DFT results

* orthorhombic Ga$_2$Ru [Fddd]: DFT-HSE06 E$_f$ -0.5 eV/atom [lab value: formation enthalpy = -123 kJ/mol (give or take 0.017, by direct synthesis calorimetry)]
* orthorhombic VPbO$_3$Cl [Pnma]: DFT-r2SCAN volume 16 A^3/atom
* monoclinic CoP$_2$ [P2$_1$/c]: r2SCANh computed VBM–CBM gap 0.9 eV [lab value: band gap = 0.34 eV (powder, temperature dependence of resistivity)]
* skutterudite Ru$_4$LaSb$_{12}$: DFT-PBE volume 24 A^3/atom